DFT results

Cu4Al3 (R-3m) | EAM (force field) | second-order elastic constant C44 29.56 GPa
scandium chloride (ScCl3) (R-3), substitutional Te on the Cl site (Te_Cl), under +1.5% of biaxial strain in the (0001) plane, 1 in 24 | r2SCAN+rVV10 | total spin magnetic moment of the cell 1 μ_B | largest local magnetic moment (spin contribution) 0.480 μ_B
rock-salt silver chloride (Fm-3m), (001)-oriented surface, 16.3 Å film | r²SCAN (remark: doubtful: it includes the strain energy of another functional's geometry) | surface energy 0.2 J/m^2
InScO3 (C2/m), (100) surface, 11.5 Å film | LAK | CBM depth below vacuum 3.8 eV
O4Sn3Zn (Pmm2), isolated sheet, 2 layers | MACE-MPA-0+D3(BJ) (machine-learned potential) | energy of cleavage 0.5 J/m^2
ZrRe2 (P63/mmc) | r²SCAN | DOS near EF (about ±0.4 eV) 0.862 states/eV per atom
C2Ru (Pmmn) | r2SCAN+rVV10 (remark: doubtful: it includes the strain energy of another functional's geometry) | formation energy per atom 0.5 eV/atom
HfS2Te2Zr (Pm), isolated sheet, 2 layers | optB88-vdW | DOS near EF (about ±0.2 eV) 0.153 states/eV per atom
B31 nickel monosilicide, (001)-oriented surface, 8.3 Å film | GGA-PBEsol | E_vac − EF 4.5 eV [expt.: NiSi (Pnma): work function = 4.82 eV]
beta-InSe (P63/mmc), sheet, 2 layers | HSE | theoretical VBM–CBM gap 1.8 eV [expt.: bulk InSe (P63/mmc): band gap = 1.28 eV]
InN6Sc5 (C2/m) | GGA-PBE | mean atomic volume 12 Å3/atom
ordered Sc0.6Al0.4N (C2/m), (100)-oriented surface, 3.5 Å film | GGA-PBE | valence band maximum below the vacuum level 4.8 eV
SSe5Sn8Te2 (Pm) | optB88-vdW | formation energy per atom -0.4 eV/atom
skippenite (Bi2Se2Te) (R-3m), sheet, 1 layer | r2SCAN+D3(BJ) | formation energy per atom -0.3 eV/atom
BaPbTi2O6 (I4mm) | SevenNet-l3i5 (machine-learned potential) | mean atomic volume 14 Å3/atom
AlGaO3 (R3c) | GGA-PBEsol | second-order elastic constant C44 109.2 GPa | Hill-averaged Poisson ratio 0.273 | polycrystalline P-wave velocity 8.631 km s⁻¹ | transverse sound velocity vt of the polycrystalline aggregate 4.824 km s⁻¹ | Debye temperature from elastic wave velocities 765.8 K
PtSeTe (P3m1), (11-20)-oriented surface, 9.8 Å film | GGA-PBEsol | average nearest-neighbor distance 2.497 Å | film thickness t from the outermost nuclear positions 7.502 Å | shortest interatomic distance 2.431 Å
Ge3Si2Sn (Imm2) | GGA-PBEsol (remark: doubtful: the gap is so narrow that the bands may be inverted) | harmonic mean of the directional hole effective masses 0.082 m₀
TiVW2N2 (Imm2) | GGA-PBE | unit cell dimension a 4.222 Å | unit-cell edge length b 4.230 Å | c-axis lattice parameter 7.844 Å | theoretical density 11.72 g/cm^3 | average nearest-neighbor distance 2.075 Å | shortest interatomic distance 2.056 Å
Cd3SSeTe (P3m1), neutral Te-on-S antisite defect (Te_S), under -1.5% of biaxial strain in the (0001) plane (on the ordered crystal's own axes), 24-atom cell, from the pure elements | r2SCAN+D4 (remark: doubtful: it includes the strain energy of another functional's geometry) | energy of formation 0.7 eV
CGe5Si2 (P3m1), (11-20)-oriented surface, 7.5 Å film | LDA | valence band maximum below the vacuum level 4.9 eV
Ir2NiPtSi4 (Pm), substitutional Al on the Si site (Al_Si) (site 2 of 4), 1 in 16 | vdW-DF2 | DOS near EF (about ±0.4 eV) 0.259 states/eV per atom
willemite-II silicon nitride, neutral interstitial H (H_i), 28-atom cell | LDA | theoretical widest DOS gap near the Fermi level EF 3.883 eV | theoretical E_LUMO − E_HOMO 0.000 eV [expt.: undoped Si3N4 (amorphous): band gap = 5.0 eV (approximate value)]
FeSi-type GaPt, substitutional Cd on the Ga site (Cd_Ga), 1 in 16 | GGA-PBE | substitutional energy 1.0 eV
zinc-blende aluminum arsenide (F-43m), (110)-oriented surface, 6.1 Å film | PET-MAD-S 1.6+D3(BJ) (machine-learned potential) | surface energy 1.0 J/m^2
BiGe2SbTe5 (Cm) | PET-OMAD-S (machine-learned potential) | mean atomic volume 31 Å3/atom
Cs2MnS2 (Ibam), substitutional P on the S site (P_S), 12.5% P | GGA-PBEsol | unit cell dimension a 7.154 Å | unit-cell edge length b 13.84 Å | c-axis lattice parameter 6.412 Å | average nearest-neighbor distance at the 2-coordinate dopant site 2.333 Å | volumetric strain based on volume per atom 0.193 %
AlInO6Sc2 (R3) | GGA-PBE | theoretical density 4.764 g/cm^3 | average nearest-neighbor distance 1.998 Å | unit cell dimension a 5.286 Å | c-axis lattice parameter 14.16 Å | avg. distance from Sc to its 6 NNs 2.143 Å
AlLu3O6 (R-3) | GGA-PBEsol | bulk modulus 172 GPa
HfO2 (P42/nmc), (100) surface, 7.1 Å film | HSE06@PBE | valence band maximum below the vacuum level 6.9 eV
Al4AsPSb2 (R3m), (11-20)-oriented surface, 10.5 Å film | HSE | theoretical lowest direct band-gap energy E_dir 1.566 eV
Fe3Re (P63/mmc), (0001)-oriented surface, 8.0 Å film | GGA-PBE (remark: doubtful) | E_vac − EF 5.1 eV